* GeSi3 in C2, no. 5, -4.5% isotropic strain within the (001) plane: DFT-PBEsol cell parameter a 7.415 angstrom, unit cell dimension b 6.421 angstrom, c 7.867 angstrom, theoretical density 3.153 g/cm^3, average nearest-neighbor distance 2.319 angstrom, shortest bond length from Ge to its first coordination sphere 2.341 angstrom
* titanium aluminide in P4/mmm, no. 123, same cell size and shape as MnAl: DFT-PBE DOS near EF (about ±0.2 eV) 0.792 states/eV per atom, average Fermi velocity 4.045 10⁵ m/s, Voigt–Reuss–Hill shear modulus 95.14 GPa, isotropic Young's modulus in the Voigt–Reuss–Hill (VRH) scheme 250.9 GPa, elastic modulus C11 321.1 GPa, elastic modulus C12 160.8 GPa [experimental value: unstrained TiAl (L1_0 (gamma), P4/mmm): Young's modulus 174.1 GPa (polycrystal, 298 K, single-phase, composition off-stoichiometric, electropolished, tensile test); unstrained TiAl (γ, P4/mmm): shear modulus 70.1 GPa]
* β-NiZn in Pm-3m, no. 221: DFT-PBE DOS near EF (about ±0.2 eV) 0.598 states/eV per atom, average Fermi velocity 4.416 10⁵ m/s
* K4P2Zn in R-3m, no. 166: DFT-PBE volume 35 A^3/atom [experimental value: volume 34.53 Å³/atom (diffraction)]
* Rb2Cs2PI in R-3m: PET-MAD-S 1.6 (machine-learned potential) (remark: without LO-TO splitting) highest optical phonon frequency at Γ 170 1/cm
* CdHgSeTe in R3m, no. 160, +3% isotropic strain within the (0001) plane: DFT-PBE elastic strain energy 12.34 meV per atom, mean in-plane normal stress in the tension-positive convention 1.991 GPa
* MoS2Se2W in P3m1, no. 156, +0.75% isotropic strain within the (0001) plane: vdW-DF-C09 (remark: doubtful: it includes the strain energy of another functional's geometry) elastic strain energy -0.411 meV per atom
* Al4Cu2NiPt in P4/mmm, no. 123: revPBE (remark: doubtful: it includes the strain energy of another functional's geometry) ΔEf -0.5 eV per atom
* Al2O2Se in I4/mmm, no. 139: DFT-PBEsol DOS near EF (about ±0.2 eV) 0.138 states/eV per atom
* GeO6Si2 in C222, no. 21, uniaxial strain ∥ [100]: +1.6%: DFT-PBE elastic strain energy 1.335 meV per atom, tension-positive uniaxial stress 1.937 GPa
* BiMnSe3 in C2/m, no. 12: DFT-r2SCAN (remark: doubtful: it includes the strain energy of another functional's geometry) ΔEf -0.4 eV per atom
* NbTe4V in P-6m2, no. 187, at a pressure of 4 GPa: DFT (LDA) DOS near EF (about ±0.2 eV) 0.813 states/eV per atom, spin polarisation in the vicinity of the Fermi level -16.13 %, maximum local spin moment 0.876 Bohr magnetons
* Hf2CoRu2Si4 in Imm2: DFT-PBE DOS near EF (about ±0.2 eV) 0.436 states/eV per atom
* CoPtCu in P3m1, +3% biaxial strain in the (0001) plane: DFT-PBEsol DOS near EF (about ±0.2 eV) 1.075 states/eV per atom, average Fermi velocity 3.200 10⁵ m/s, spin polarisation in the vicinity of the Fermi level -63.22 %, maximum local spin moment 1.828 Bohr magnetons
* tantalum(V) oxide in I4/mmm, no. 139: HSE06@PBE calculated energy gap 3.4 eV [experimental value: Ta2O5 (phase not stated): band gap 3.9 eV]
* InO7ScSi2 in C2, no. 5: DFT-PBE electron band mass 0.54 m_0